When C15b Laves phase MgCu4Sn (uniaxial strain ∥ [110]: +1%) is calculated with PET-OMat-S (machine-learned potential), the volume is 14.8 Å³ per atom.
When a sheet of Si3H (+1% biaxial strain in its plane) is calculated with HSE06, the calculated smallest direct gap is 2.049 eV.
We ran r2SCAN on rhombohedral Li2Mn3GaO8 (No. 166) and found that its density of states within about 0.4 eV of the Fermi level is 0.215 states/eV per atom, its spin polarisation near the Fermi level is -64.39 % and its largest spin moment on one atom is 2.565 μB.
When tetragonal Ti2CoCu (No. 123) (+1% (100) biaxial strain) is calculated with PBE, the net magnetic moment is 0.11 μB per atom.
We ran rev-vdW-DF2 on rhombohedral LaYB6C6 (No. 160) (remark: doubtful: it includes the strain energy of another functional's geometry) and found that its formation energy is -0.10 eV per atom.
When monoclinic Zn2GaAl3O8 (No. 8) (-3% (010) biaxial strain) is calculated with LDA (remark: doubtful), the hole mass (harmonic mean over directions) is 1.560 m_e.
When tetragonal Pt6PbSb (No. 123) (uniaxial strain ∥ [110]: +1.5%) is calculated with r2SCAN, the volume is 16.9 Å³ per atom.
We ran PET-OMAD-S (machine-learned potential) on orthorhombic Hg2Zn3S4Se (No. 44) and found that its volume is 22.1 Å³ per atom.
When Pd3Ni3Cd2N2 (P4mm) is calculated with MACE-MPA-0 (machine-learned potential) (remark: doubtful: it relaxed to a cell whose proportions differ from the given one's by over 8%), the elastic constant C44 is 28.69 GPa.
Experimentally, unstrained ReCrO4 (C2/m) has a volume of 10.23 Å³/atom (diffraction). We ran MACE-MPA-0 (machine-learned potential) on ReCrO4 (Immm) (+2.25% uniaxial strain along [001]) and found that its volume is 11.0 Å³ per atom.
We ran PBEsol on GeSn2N4 (P21/m) (+3% uniaxial strain along [001], other dimensions held) (remark: doubtful: the gap is so narrow that the bands may be inverted) and found that its hole mass (harmonic mean over directions) is 4.005 m_e.
We ran PBEsol on trigonal In2GaAlN4 (No. 156) (P3m1 ordering, 40% unlike pairs) and found that its volume is 13.1 Å³ per atom.
We ran rev-vdW-DF2 on trigonal Pb2Si3C4Ge (No. 156) and found that its density is 6.798 g/cm³, its mean distance to the nearest neighbour is 2.077 Å, its lattice constant a is 3.197 Å, its lattice constant c is 17.10 Å and its mean distance from the Pb site to its first shell of neighbours is 2.275 Å.
When CdSe (P63mc) is measured, the bulk modulus is 53 GPa (wurtzite). We ran MACE-MPA-0+D3(BJ) (machine-learned potential) on wurtzite cadmium(II) selenide (No. 186) and found that its bulk modulus is 44 GPa.
We ran GW (G0W0@PBEsol) on orthorhombic ordered Ge0.5Si0.5O2 (No. 65) (same cell size and shape as SnSiO4) and found that its calculated smallest direct gap is 3.071 eV.
We ran Tersoff (force field) on GeSi5 (C2/m) (-1.5% uniaxial strain along [010]) and found that its volume is 20.3 Å³ per atom.
We ran WC+SOC on L12 PdCu3 (Pm-3m) (+1% biaxial strain in the (001) plane) and found that its density of states within about 0.2 eV of the Fermi level is 0.377 states/eV per atom.
When rhombohedral Li2TaNbO6 (No. 148) (uniaxial strain ∥ [1-100]: +1.5%) is calculated with PBE, the calculated band gap is 2.77 eV.
We ran PBE on rhombohedral ordered Hg0.5Zn0.5Te (No. 160) and found that its lattice constant a is 4.534 Å, its lattice constant c is 22.27 Å, its density is 6.549 g/cm³ and its mean distance to the nearest neighbour is 2.730 Å.
When a two-dimensional structure of ordered W0.5Mo0.5S2 (uniaxial strain ε_xx = +0.8%, x ∥ shortest lattice vector) is calculated with PBEsol (remark: without LO-TO splitting), the highest zone-center phonon frequency is 458 cm⁻¹.
When trigonal Ge2In2O5 (No. 164) is calculated with rVV10, the calculated band gap is 0.33 eV.
When orthorhombic Ga5AlP6 (No. 21) (+2.4% (001) biaxial strain) is calculated with PET-OMAD-S (machine-learned potential), the volume is 20.6 Å³ per atom.
We ran MACE-MPA-0 (machine-learned potential) on monoclinic InGa3AlSbAs4 (No. 8) and found that its elastic Debye temperature is 261.5 K.
We ran revTPSS on tetragonal EuPbTi2O6 (No. 123) and found that its largest spin moment on one atom is 6.312 μB.
When monoclinic ordered CdSe0.75Te0.25 (No. 8) ([010]–[100] shear strain: +3.38%) is calculated with vdW-DF-cx (remark: doubtful: the gap is so narrow that the bands may be inverted), the hole mass (harmonic mean over directions) is 0.103 m_e.
When MoPI (P-6m2) is calculated with LDA, the density of states within about 0.2 eV of the Fermi level is 0.798 states/eV per atom.
We ran HSE06 on trigonal ordered Cd0.5Zn0.5O (No. 156) (uniaxially strained by -3% along [0001], zero transverse strain) and found that its calculated smallest direct gap is 1.226 eV.
When Pd2Ga (P-62m) is calculated with WC, the density of states within about 0.2 eV of the Fermi level is 0.466 states/eV per atom.
We ran PBE on Ag3Cu3Sn2 (Pmm2) (remark: doubtful: it includes the strain energy of another functional's geometry) and found that its formation energy is 0.07 eV per atom.
When orthorhombic Mn4NiZn5 (No. 65) is calculated with PBE, the density of states within about 0.2 eV of the Fermi level is 0.577 states/eV per atom, the spin polarisation near the Fermi level is -56.42 % and the largest spin moment on one atom is 2.731 μB.
We ran PBEsol on InGaAl4N6 (P3m1) and found that its hole mass (harmonic mean over directions) is 0.770 m_e.
We ran r2SCAN on tetragonal FePdCo2 (No. 139) (-1.2% (001) biaxial strain) and found that its lattice constant a is 3.618 Å, its lattice constant c is 7.450 Å, its density is 9.542 g/cm³, its mean distance to the nearest neighbour is 2.558 Å, its shortest distance from Fe to its first shell of neighbours is 2.558 Å and its longest distance from Fe to its first shell of neighbours is 2.596 Å.